DFT results

According to HSE03, a Mg4SiGe(101) slab [No. 123] (14.5 Å thin film) has a theoretical band gap of 0.61 eV. According to rev-vdW-DF2, a sheet of hafnium zirconium sulfide (Hf3ZrS8) [No. 10] (2-layer) has a theoretical band gap of 1.12 eV. At the PBE0@PBE level, magnesium zinc mercury telluride (MgZnHg2Te4) [No. 82] shows a theoretical band gap of 1.91 eV. At the GW (G₀W₀@PBE) level, HfZr2TiS4O4 [No. 5] shows a theoretical band gap of 1.51 eV. At the revTPSS level, the (100) surface of MgZnO2 [Pmmn] (4.6 Å film) shows a theoretical band gap of 0.00 eV. When Mg0.5Zn0.5O (alloy) is measured, the band gap is 4.5 eV (film, metastable solid solution). According to DFT-HSE06, chromium tantalum oxide (CrTaO4) [No. 31] (remark: doubtful: the step to a band edge, which was taken from another method's bands, may not hold here) has a theoretical band gap of 2.05 eV. When CrTaO4 (alloy, P42/mnm) is measured, the band gap is 2.82 eV (UV-vis diffuse reflectance). According to DFT-PBEsol, a hcp Ru(0001) slab [No. 194] (12.9 Å thin film) has a theoretical band gap of 0.00 eV. Experimentally, bulk Ru (hexagonal, P63/mmc) has a band gap of 0 eV (a metal, no gap). At the DFT-PBE level, TiPtSe2Te2 [No. 156] shows a theoretical band gap of 0.00 eV.